Computed values

Within DFT (PBE), ZrTaSi2 (space group #25) is found to have a volume of 17.0 Å³/atom.

Within PBE+U, Mn2Au5O6 (space group #162) is found to have a lattice constant a of 5.729 Å and a lattice constant c of 6.191 Å.

YLuO3 (space group #156) (+1.5% biaxial strain parallel to (0001)) was studied in CHGNet 0.3.0 (machine-learned potential), where its volume equals 13.4 Å³/atom.

corundum V2O3 (uniaxial strain ε = +2.4% along [0001]) was studied in r2SCAN+rVV10, where its calculated band gap equals 0.00 eV. Experiment gives unstrained V2O3 (C2/c) a band gap of 0.6 eV (at an unstated temperature).

Within DFT (PBEsol), InGa (space group #12) is found to have a volume of 22.2 Å³/atom.

Pt8In2P (space group #123) was studied in DFT (PBE), where its volume equals 16.3 Å³/atom.

Within DFT (PBEsol), delta-WN (space group P-6m2) (-1.5% uniaxial strain along [11-20]) is found to have a density of states within about 0.2 eV of the Fermi level of 0.494 states/eV per atom, a mean Fermi velocity of 7.327 10⁵ m/s, an energy relative to the unstrained cell of 4.015 meV/atom and a uniaxial stress, positive in tension of -8.593 GPa.

Within r2SCAN meta-GGA, LiFePO4 (space group #43) (remark: doubtful: it includes the strain energy of another functional's geometry) is found to have an energy relative to the Pnma structure of 56.84 meV/atom.

LiCaGaAs2 (space group #156) was studied in DFT (PBEsol), where its calculated band gap equals 0.00 eV.

Within r2SCAN meta-GGA, a sheet of TaMo3S8 (on the lattice of TaMo3Se8) is found to have a mean distance to the nearest neighbour of 2.445 Å, a height between the outermost atoms of 3.029 Å and a mean distance from the S site to its 3 nearest neighbours of 2.455 Å.

In2GaAlO6 (space group #8) (+1.5% biaxial strain parallel to (001)) was studied in DFT (PBEsol), where its hole mass (harmonic mean over directions) equals 2.622 m_e, its energy relative to the unstrained cell equals 3.331 meV/atom and its mean in-plane stress, positive in tension equals 3.231 GPa.

Within WC, a freestanding sheet of GeS2 (ΔL/L0 = +3% along the in-plane direction orthogonal to a shortest lattice vector, other dimensions clamped) is found to have a calculated smallest direct gap of 1.457 eV.

Within DFT (PBE), V6GaSn (space group Pm-3) (spins alternating (111) planes) is found to have a magnetic moment of 0.00 μB/atom.

Within DFT (PBE), NaLaTi2O6 (space group #121) is found to have a formation energy of -3.01 eV/atom.

MnRhGe (space group #189) was studied in r2SCAN meta-GGA, where its calculated band gap equals 0.00 eV.

Sr2TiNbO6 (space group P4/mmm) (+0.75% biaxial strain in the (001) plane) was studied in DFT (PBE), where its density of states within about 0.2 eV of the Fermi level equals 0.208 states/eV per atom, its energy relative to the unstrained cell equals 1.448 meV/atom and its mean in-plane stress, positive in tension equals 2.682 GPa.